Simulation summary

## TiAg2Zn (I4/mmm)
r²SCAN results
density: 8.499 g/cm3
average nearest-neighbor distance: 2.753 Å
length of lattice vector a: 4.497 Å
c-axis length: 6.357 Å
average nearest-neighbor distance at the 12-coordinate Ag site: 2.895 Å

## Rb2Li2SeTe (P4mm)
r²SCAN results
density: 3.667 g/cm3
average nearest-neighbor distance: 3.015 Å
length of lattice vector a: 4.781 Å
c-axis length: 7.751 Å
first-shell ⟨d⟩ at the Rb site: 3.711 Å

## Ti2IrAl2 (P-1)
HSE06 results
cell volume per atom: 15.2 Å^3/atom

## Sc4PS3 (Pm-3m)
LDA results
cell volume per atom: 16.9 Å^3/atom

## Zr2VCN (C2)
r2SCAN+SOC results
cell volume per atom: 13.2 Å^3/atom

## SnSiGe2 (P3m1)
PET-MAD-S 1.6 (machine-learned potential) results
cell volume per atom: 25.1 Å^3/atom

## Mg2Zr2Li (I4/mmm)
HSE12 results
remark: doubtful: it relaxed to a cell whose proportions differ from the given one's by over 8%
minimum optical phonon frequency ω_min at the Γ point (imaginary modes negative): 96.08 cm-1

## Ba2ScAsO6 (Fm-3m)
SevenNet-0 (machine-learned potential) results
longitudinal wave velocity of the polycrystalline aggregate: 6.455 km/s
shear sound speed (polycrystalline): 3.715 km/s
θD from elastic constants: 518.4 K

## Al2AsSb (P-4m2), +2.4% biaxial strain in the (001) plane
HSE06 results
calculated bandgap energy: 1.23 eV

## PdAu7 (Fm-3m)
PBEsol results
room-temperature resistivity: 3.2 μΩ cm

## LiNi2Si (Fm-3m)
HSE06 results
enthalpy of formation: -0.50 eV/atom

## CaAlGa3O7 (P1)
PBEsol+D3 results
calculated Eg (direct): 2.971 eV

## ZrCo2P2 (P-3m1), ε_[11-20] = +1%, uniaxial
r²SCAN results
length of lattice vector a: 3.644 Å
c-axis length: 6.031 Å
density: 6.447 g/cm3
average nearest-neighbor distance: 2.273 Å
smallest first-neighbour distance of cobalt: 2.173 Å
longest center-to-vertex distance in the Co coordination polyhedron: 2.187 Å

## B1 AlN, at 5 GPa
PET-OMat-S (machine-learned potential) results
cell volume per atom: 8.2 Å^3/atom
experiment: AlN (P63mc) at ambient pressure: volume 10.43 Å³/atom (diffraction)

## Rb2TeBr4I2 (I4/m)
HISS results
calculated Eg (direct): 2.963 eV
directionally averaged hole effective mass (harmonic mean): 1.012 m_0
Hill shear modulus: 3.89 GPa
VRH-averaged elastic modulus E: 10.01 GPa
elastic tensor component C11: 12.92 GPa
elastic tensor component C12: 3.51 GPa

## Na (P63/mmc)
PET-OMAD-S (machine-learned potential) results
cell volume per atom: 36.4 Å^3/atom
experiment: volume 37.81 Å³/atom (5 K, diffraction)

## cubic BAs (F-43m), -1.5% uniaxial strain along [001]
LDA results
remark: without LO-TO splitting
highest Γ-point phonon frequency: 710 cm-1
experiment: unstrained BAs (zinc blende, F-43m): highest zone-centre phonon 697.7 cm⁻¹ (single crystal, Raman spectroscopy)

## B2 CoFe, under biaxial strain of +2.4% in the (110) plane
PBEsol results
density of states within about 0.2 eV of the Fermi energy: 0.775 states/eV per atom
mean Fermi speed: 3.710 10⁵ m/s
spin polarization ratio near the Fermi energy: -60.03 %
maximum spin magnetic moment on a single atom: 2.799 μB
total energy per atom referenced to zero strain: 16.19 meV per atom
mean in-plane stress (negative in compression): 9.200 GPa
experiment: unstrained CoFe (Pm-3m): ordered moment 2.9 μB (for Fe)

## L12 Pd3Ag
r²SCAN results
minimum optical phonon frequency ω_min at the Γ point (imaginary modes negative): 137.6 cm-1

## In2BiAs (I-42d)
LDA results
enthalpy of formation: -0.07 eV/atom

## CsRbTe (F-43m)
WC results
ν (Hill average): 0.321
longitudinal wave velocity of the polycrystalline aggregate: 2.331 km/s
shear sound speed (polycrystalline): 1.197 km/s
θD from elastic constants: 105.8 K

## orthorhombic LaGaO3 (Pnma)
HSE06 results
calculated Eg (direct): 5.561 eV
experiment: band gap 4.4 eV (orthorhombic perovskite)

## LiAgSe (Cmme), on the lattice of LiAgS
HSE06 results
average nearest-neighbor distance: 2.447 Å
average nearest-neighbor distance at the 6-coordinate Se site: 2.447 Å

## Pb2Se3S (Pm)
PET-OMat-S (machine-learned potential) results
remark: doubtful: the cell and its end members may not have kept one structure
ΔE_mix vs. Pnnm PbSe2 and Pnnm PbS2: 7.469 meV per atom

## L21 ZrPd2Sn
PBEsol results
density of states within about 0.2 eV of the Fermi energy: 0.438 states/eV per atom
mean Fermi speed: 4.872 10⁵ m/s

## Rb3AgTe (P63/m), in the unit cell of Cs3AgTe
r²SCAN results
remark: doubtful
density of states within about 0.2 eV of the Fermi energy: 0.446 states/eV per atom

## rhombohedral graphite (C) (R-3m), +2.25% shear strain between [1-100] and [11-20]
BEEF-vdW results
remark: without LO-TO splitting
highest Γ-point phonon frequency: 1579 cm-1
experiment: unstrained C (diamond, Fd-3m): highest zone-centre phonon 1332 cm⁻¹ (single crystal, T2g, Raman)

## ScInAl2N4 (P-4m2)
LDA results
electron effective mass: 0.28 m_0

## SnSi4Ge2C (Pm), under biaxial strain of +1% in the (001) plane
PBEsol results
density of states within about 0.2 eV of the Fermi energy: 0.130 states/eV per atom
total energy per atom referenced to zero strain: 1.865 meV per atom
mean in-plane stress (negative in compression): 1.671 GPa

## BaNiSO (Cmcm)
HSE06 results
cell volume per atom: 18.7 Å^3/atom

## Zr2Nb2Zn (I4/mmm)
PET-OMAD-S (machine-learned potential) results
elastic tensor component C44: 29.63 GPa
ν (Hill average): 0.381
longitudinal wave velocity of the polycrystalline aggregate: 4.396 km/s
shear sound speed (polycrystalline): 1.928 km/s
θD from elastic constants: 244.5 K

## Sr4As2BrI (R-3m)
HISS results
θD from elastic constants: 210.6 K